Computed values

| Crystal | Space group | Case | Theory | Remark | Result | observed |
|---|---|---|---|---|---|---|
| WGeSi | C2/m | (010)-plane biaxial strain: +2.4%, cell clamped out of plane | r²SCAN | - | mean density of states in a window of roughly ±0.4 eV centred on EF 0.186 states/eV per atom; E_strained − E_unstrained 24.95 meV/atom; average of the two in-plane principal stresses (tension taken as positive) 11.16 GPa | - |
| Bi3SbTe6 | - | 2D sheet, +3.2% in-plane biaxial strain | LDA | - | ionization potential (IP) 5.66 eV | - |
| MgSn2ZnO4 | P3m1 | - | SevenNet-l3i5 (machine-learned potential) | - | formation energy from the elements -1.42 eV atom⁻¹ | - |
| ZrW2N3 | P-3m1 | - | PBE | - | average volume per atom 10.8 A^3/atom | - |
| w-BN | - | uniaxially strained by -1% along [1-100] | LDA | - | E_strained − E_unstrained 1.820 meV/atom; σ (uniaxial, tension positive) -9.744 GPa | - |
| TaMo3S2Te6 | P-6m2 | - | PET-MAD-S 1.6 (machine-learned potential) | doubtful: it includes the strain energy of another functional's geometry | formation energy from the elements -0.43 eV atom⁻¹ | - |
| Se | P3_121 | - | r2SCAN+rVV10 | - | hole effective mass (harmonic mean over directions) 0.370 m0 | hole mass = 1.4 m_e (trigonal, density-of-states) |
| ordered Ga0.25Al0.75N | P-4m2 | under biaxial strain of -3.6% in the (110) plane | r²SCAN | without LO-TO splitting | highest phonon wavenumber at q = 0 (without LO–TO splitting) 859 cm⁻¹ | - |
| ZnFeNiO4 | Imma | - | CHGNet 0.3.0 (machine-learned potential) | - | lowest zone-centre optic mode frequency (negative when imaginary) 114.1 cm⁻¹ | - |
| Ga5AlN6 | R3 | - | PBEsol | - | stiffness matrix element C13 94.83 GPa; stiffness matrix element C33 382.4 GPa; stiffness matrix element C44 93.32 GPa; νH 0.261; empirically estimated Vickers hardness 16.41 GPa; isotropic aggregate VP 7.698 km s⁻¹ | - |
| NaO | P42/mmc | - | r²SCAN | - | calculated bandgap energy 0.00 eV | - |
| PtCu | Pm-3m | P = 12 GPa | PW91 | - | average volume per atom 13.1 A^3/atom | - |
| Cu2OS | P21/m | on the lattice of Fe2OS | PBEsol | - | mean nearest-neighbor separation 2.197 Å; Cu-site bond length averaged over the 8 nearest neighbours 2.399 Å | - |
| Hf4ZrC2N3 | Imm2 | - | RPBE | - | mean density of states in a window of roughly ±0.2 eV centred on EF 0.238 states/eV per atom | - |
| Ba3ZrTi2O9 | Pmm2 | (001)-plane biaxial strain: +3.6%, cell clamped out of plane | r²SCAN | doubtful | hole effective mass (harmonic mean over directions) 1.391 m0 | - |
| chalcopyrite AgGaS2 | I-42d | initial space group I-42d | rSCAN | - | calculated Eg (direct) 1.346 eV | band gap = 2.7 eV (300 K, thermal gap) |
| MgSiN2 | R3m | lattice fixed to that of MgGeN2 | PW91 | - | lowest zone-centre optic mode frequency (negative when imaginary) 204.9 cm⁻¹ | - |
| Li3Mn3SbO8 | C2/m | +3.6% biaxial strain in the (001) plane | PBEsol | - | average volume per atom 11.0 A^3/atom | - |
| Ca2ZrTiO6 | P4mm | - | PBE | - | average volume per atom 13.7 A^3/atom | - |
| SnSi5C6 | P3m1 | under biaxial strain of -3% in the (0001) plane | PBE | - | lattice constant a 3.082 Å; c lattice constant 15.78 Å; crystal density 4.236 g/cm³; mean nearest-neighbor separation 1.893 Å; minimum first-shell distance around C 1.839 Å; distance from carbon to the furthest atom in its first coordination sphere 2.038 Å | - |
| MgHg3Zn2S6 | P3m1 | - | PBE | - | stiffness matrix element C13 38.80 GPa; stiffness matrix element C33 102.5 GPa; stiffness matrix element C44 17.43 GPa; νH 0.345; isotropic aggregate VP 3.854 km s⁻¹; aggregate shear-wave velocity VS 1.875 km s⁻¹ | - |
| HgZnSSe | R3m | - | optB88-vdW | - | calculated bandgap energy 0.00 eV | - |
| AuSn8Sb | C222 | - | r²SCAN | - | lattice constant a 6.507 Å; length of lattice vector b 12.59 Å; c lattice constant 6.735 Å; crystal density 7.637 g/cm³; mean nearest-neighbor separation 2.931 Å | - |
| Mn2As | P4/nmm | - | PET-OMat-S (machine-learned potential) | - | average volume per atom 13.9 A^3/atom | volume = 14.86 Å³/atom (diffraction) |
| Na2Nb2O3S3 | R3 | - | SevenNet-l3i5 (machine-learned potential) | - | average volume per atom 16.9 A^3/atom | - |
| ordered Sc0.75Ga0.25N | R-3m | - | PBEsol | without LO-TO splitting | highest phonon wavenumber at q = 0 (without LO–TO splitting) 661 cm⁻¹ | - |
| beta-InGaO3 | - | uniaxially strained by -1.5% along [010] | PBEsol | - | average volume per atom 12.3 A^3/atom | unstrained InGaO3 (P63/mmc): volume = 11.42 Å³/atom (diffraction) |
| ZrS2 | P-3m1 | under biaxial strain of -1.5% in the (0001) plane | LDA | - | hole effective mass (harmonic mean over directions) 0.551 m0 | - |
| C15 ZrW2 | - | - | PBEsol | - | average volume per atom 18.2 A^3/atom | volume = 18.51 Å³/atom (diffraction) |
| ordered Hf0.5Ti0.5O2 | Pmmm | uniaxially strained by -3.6% along [100] | r2SCANh | - | calculated bandgap energy 3.19 eV | Hf0.5Ti0.5O2 (orthorhombic, Pbcn): optical gap = 3.42 eV (film, as deposited, indirect allowed transition, XPS Hf:Ti 0.48:0.52, optical absorption) |
| AlN | F-43m | -1% biaxial strain in the (111) plane | PBE | - | static dielectric constant ε0 8.5 | AlN (F-43m): static permittivity = 8.07 (film, from the ellipsometric dielectric function) |
| rock-salt ZnO | Fm-3m | -0.5% biaxial strain in the (001) plane | PET-MAD-S 1.6+D3(BJ) (machine-learned potential) | - | average volume per atom 9.5 A^3/atom | unstrained ZnO (P63mc): volume = 11.90 Å³/atom (298 K, diffraction) |